Within DFT (r2SCAN), B2 CoAl (Pm-3m) (-0.8% biaxial strain in the (001) plane) is found to have a DOS within ~0.2 eV of E_F of 0.358 states/eV per atom, a mean Fermi speed of 3.261 10⁵ m/s, an intraband plasma frequency ω_p (isotropic average) of 3.842 eV, a ħω_p,ab of 3.792 eV, an unscreened plasma frequency along c of 3.942 eV and a directionally averaged resistivity–mean free path product of 19.47 10⁻¹⁶ Ω m².
TaW2 (#139) was studied in WC, where its DOS within ~0.2 eV of E_F equals 0.374 states/eV per atom and its mean Fermi speed equals 8.400 10⁵ m/s.
Within DFT (PBE), TiTa2Ru3 (P4/mmm) is found to have a DOS within ~0.2 eV of E_F of 0.901 states/eV per atom.
TaW2CN2 (P-6m2) was studied in DFT (r2SCAN), where its DOS within ~0.2 eV of E_F equals 0.294 states/eV per atom.
hcp rhenium (#194) (-2.4% (0001) biaxial strain) was studied in DFT (PBEsol), where its DOS within ~0.2 eV of E_F equals 0.729 states/eV per atom, its intraband plasma frequency ω_p (isotropic average) equals 8.374 eV, its ħω_p,ab equals 7.685 eV, its unscreened plasma frequency along c equals 9.605 eV, its directionally averaged resistivity–mean free path product equals 5.405 10⁻¹⁶ Ω m² and its basal-plane ρλ equals 6.479 10⁻¹⁶ Ω m².
face-centered cubic platinum (+4.5% strain along the [110] axis, no transverse cell relaxation) was studied in DFT-LDA, where its DOS within ~0.2 eV of E_F equals 1.761 states/eV per atom, its mean Fermi speed equals 4.291 10⁵ m/s, its intraband plasma frequency ω_p (isotropic average) equals 8.765 eV, its directionally averaged resistivity–mean free path product equals 3.621 10⁻¹⁶ Ω m², its E_strained − E_unstrained equals 31.58 meV/atom and its uniaxial normal stress (compression negative) equals 13.86 GPa. As measured, unstrained Pt (Fm-3m) has a plasma energy of 5.1 eV.
Within DFT (PBE), rock-salt lanthanum monoarsenide (remark: doubtful) is found to have a DOS within ~0.2 eV of E_F of 0.101 states/eV per atom.
3C-metallic silver was studied in DFT (r2SCAN) (remark: doubtful), where its DOS within ~0.2 eV of E_F equals 0.259 states/eV per atom.
Within DFT (PBE), Pt2Si (I4/mmm) is found to have a DOS within ~0.2 eV of E_F of 0.253 states/eV per atom and a mean Fermi speed of 10.34 10⁵ m/s.
YCd (#221) was studied in BLYP, where its DOS within ~0.2 eV of E_F equals 1.211 states/eV per atom and its mean Fermi speed equals 2.920 10⁵ m/s.
Li3Au (#225) (+3% strain along the [001] axis, no transverse cell relaxation) was studied in DFT (PBE), where its DOS within ~0.2 eV of E_F equals 0.333 states/eV per atom, its mean Fermi speed equals 7.370 10⁵ m/s, its E_strained − E_unstrained equals 1.609 meV/atom and its uniaxial normal stress (compression negative) equals 1.049 GPa.
AlCu (#59) (in the unit cell of PtCu) was studied in WC, where its DOS within ~0.2 eV of E_F equals 0.258 states/eV per atom and its mean Fermi speed equals 9.067 10⁵ m/s.
Within DFT (r2SCAN), RuAgCu2 (#123) is found to have a DOS within ~0.2 eV of E_F of 0.520 states/eV per atom, an intraband plasma frequency ω_p (isotropic average) of 5.606 eV, a ħω_p,ab of 4.832 eV, an unscreened plasma frequency along c of 6.899 eV, a directionally averaged resistivity–mean free path product of 10.20 10⁻¹⁶ Ω m² and a basal-plane ρλ of 14.36 10⁻¹⁶ Ω m².
Within revPBE, NiCuSn2 (P-3m1) is found to have a DOS within ~0.2 eV of E_F of 0.438 states/eV per atom and a mean Fermi speed of 7.898 10⁵ m/s.
rock-salt lanthanum monoselenide was studied in DFT-LDA, where its DOS within ~0.2 eV of E_F equals 0.501 states/eV per atom, its mean Fermi speed equals 8.415 10⁵ m/s, its VRH shear modulus G equals 32.55 GPa, its Hill-averaged Young's modulus equals 86.43 GPa, its stiffness matrix element C11 equals 208.4 GPa and its stiffness matrix element C12 equals 21.21 GPa.
PdB (#62) (in the unit cell of CoB) was studied in DFT (PBEsol), where its DOS within ~0.2 eV of E_F equals 0.221 states/eV per atom.
MgAg2In (#225) was studied in rSCAN, where its DOS within ~0.2 eV of E_F equals 0.202 states/eV per atom and its mean Fermi speed equals 14.37 10⁵ m/s.
TaWN (#156) (in the unit cell of TaWC) was studied in DFT (r2SCAN), where its DOS within ~0.2 eV of E_F equals 0.590 states/eV per atom, its mean Fermi speed equals 6.163 10⁵ m/s, its intraband plasma frequency ω_p (isotropic average) equals 7.158 eV, its ħω_p,ab equals 6.766 eV, its unscreened plasma frequency along c equals 7.884 eV and its directionally averaged resistivity–mean free path product equals 6.532 10⁻¹⁶ Ω m².
Within PBE+D3(BJ), rock-salt lanthanum monoantimonide is found to have a DOS within ~0.2 eV of E_F of 0.143 states/eV per atom.
VZrCSi (#123) was studied in DFT (PBE), where its DOS within ~0.2 eV of E_F equals 0.590 states/eV per atom and its mean Fermi speed equals 3.155 10⁵ m/s.
Within DFT (PBE), Mo (Im-3m) (+0.75% shear strain between [110] and [001]) is found to have a DOS within ~0.2 eV of E_F of 0.634 states/eV per atom, a mean Fermi speed of 7.814 10⁵ m/s, an intraband plasma frequency ω_p (isotropic average) of 8.572 eV, a directionally averaged resistivity–mean free path product of 6.041 10⁻¹⁶ Ω m², an E_strained − E_unstrained of 0.298 meV/atom and a shearing stress of 0.814 GPa. In experiments on Mo (Im-3m), the product of resistivity and mean free path is 7.7 10⁻¹⁶ Ω m² (film, 295 K, by Fuchs' model, Fuchs-Sondheimer fit of resistivity against thickness). In experiments on unstrained Mo (Im-3m), the plasma energy is 7.5 eV.
Ti2Ga (P63/mmc) was studied in DFT (PBEsol), where its DOS within ~0.2 eV of E_F equals 1.175 states/eV per atom.
rhombohedral Sb (R-3m) (at 2 GPa) was studied in DFT-LDA (remark: doubtful), where its DOS within ~0.2 eV of E_F equals 0.086 states/eV per atom.
fcc copper was studied in DFT (PBE), where its DOS within ~0.2 eV of E_F equals 0.306 states/eV per atom, its mean Fermi speed equals 10.88 10⁵ m/s, its VRH shear modulus G equals 49.86 GPa, its Hill-averaged Young's modulus equals 133.6 GPa, its stiffness matrix element C11 equals 173.5 GPa and its stiffness matrix element C12 equals 121.8 GPa. Experimentally, it has a shear modulus of 48 GPa (fcc), a Young's modulus of 129.8 GPa (fcc), a C11 of 168.4 GPa (fcc) and a C12 of 122.5 GPa (fcc).
infinite-layer CaCuO2 (+2% (100) biaxial strain) was studied in DFT (PBEsol), where its DOS within ~0.2 eV of E_F equals 0.177 states/eV per atom, its mean Fermi speed equals 6.682 10⁵ m/s, its intraband plasma frequency ω_p (isotropic average) equals 4.295 eV, its directionally averaged resistivity–mean free path product equals 18.66 10⁻¹⁶ Ω m², its E_strained − E_unstrained equals 6.276 meV/atom and its avg. in-plane stress (+ = tension) equals 4.161 GPa.
Within DFT (r2SCAN), Ti2Cd (#139) (ε_biax = +1.6% in the (001) plane, all other strains zero) is found to have a DOS within ~0.2 eV of E_F of 0.551 states/eV per atom, a mean Fermi speed of 2.812 10⁵ m/s, an intraband plasma frequency ω_p (isotropic average) of 2.964 eV, an unscreened plasma frequency along c of 2.772 eV, a directionally averaged resistivity–mean free path product of 21.54 10⁻¹⁶ Ω m² and a basal-plane ρλ of 18.11 10⁻¹⁶ Ω m².
Within DFT (r2SCAN), LuPO3 (#167) is found to have a DOS within ~0.2 eV of E_F of 0.650 states/eV per atom.
Within DFT (PBEsol), LiAlGe (F-43m) is found to have a DOS within ~0.2 eV of E_F of 0.031 states/eV per atom, a VRH shear modulus G of 52.30 GPa, a Hill-averaged Young's modulus of 121.6 GPa, a stiffness matrix element C11 of 121.2 GPa, a stiffness matrix element C12 of 29.57 GPa and a stiffness matrix element C44 of 57.16 GPa.
osmium (#194) was studied in DFT (PBE), where its DOS within ~0.2 eV of E_F equals 0.606 states/eV per atom and its mean Fermi speed equals 7.770 10⁵ m/s.
Within DFT (PBE), Hf2Si (I4/mcm) (on the lattice of Ta2Si) is found to have a DOS within ~0.2 eV of E_F of 0.402 states/eV per atom.
fcc iridium (-1.5% (001) biaxial strain) was studied in DFT (r2SCAN), where its DOS within ~0.2 eV of E_F equals 0.856 states/eV per atom, its mean Fermi speed equals 8.352 10⁵ m/s, its intraband plasma frequency ω_p (isotropic average) equals 11.04 eV, its ħω_p,ab equals 10.96 eV, its unscreened plasma frequency along c equals 11.20 eV and its directionally averaged resistivity–mean free path product equals 3.654 10⁻¹⁶ Ω m². Measurements on Ir (Fm-3m) find a product of resistivity and mean free path of 3.8 10⁻¹⁶ Ω m² (film, 295 K, by Fuchs' model, Fuchs-Sondheimer fit of resistivity against thickness).
TaNbN2 (P-6m2) (on the lattice of TaNbC2) was studied in DFT (PBE) (remark: doubtful), where its DOS within ~0.2 eV of E_F equals 0.084 states/eV per atom.